Calculated properties

crystal	symmetry	measured	functional	remark	result
double perovskite Ca2TiSiO6	-	-	the Bethe-Salpeter equation (on r2SCAN's bands)	-	Eb^BSE (lowest singlet exciton) 0.720 eV; energy difference ΔE between the first non-dark singlet state and the lowest singlet state 615 meV; singlet–triplet exchange splitting of the lowest exciton 111.7 meV
K2SrIr	P-3m1	-	r2SCAN meta-GGA	the magnetic order is undecided	maximum local magnetic moment 0.59 μB; saturation magnetization 0.00 T; unsigned degree of spin polarisation at EF 0.0 %; ferromagnetic stabilization energy relative to the lowest competing magnetic order -2 meV per magnetic atom
lautite (CuAsS)	-	CuAsS (lautite, Pna21): density = 4.9 g/cm³ (measured)	HSE06 hybrid DFT	-	calculated direct gap Eg^dir 0.86 eV; mass per unit volume 4.80 g/cm3; energy relative to competing phases -36 meV/atom
CsTl7	R-3m	-	r2SCAN meta-GGA	-	mass per unit volume 9.18 g/cm3; crystal binding energy relative to isolated atoms 1.93 eV/atom; total DOS at the Fermi energy 0.50 per eV per atom
LiPdGa2	Fm-3m	-	DFT (PBEsol)	-	ξ0 (clean limit) 3169 nm; λep⟨(ħω)²⟩ 125 meV²; λL (clean limit) 33 nm; logarithmically averaged phonon energy ħω_log 11.8 meV
PbCu2O2	C2/c	volume = 15.08 Å³/atom (diffraction)	r2SCAN meta-GGA	-	mean atomic volume 15.0 Å³ per atom
Cs2Ga2As2O7	Imm2	-	r2SCAN+rVV10	-	mass per unit volume 4.41 g/cm3; energy relative to competing phases -25 meV/atom; crystal binding energy relative to isolated atoms 4.47 eV/atom
NaLi3Zr2N4	P3m1	-	HSE06 hybrid DFT	-	calculated direct gap Eg^dir 2.30 eV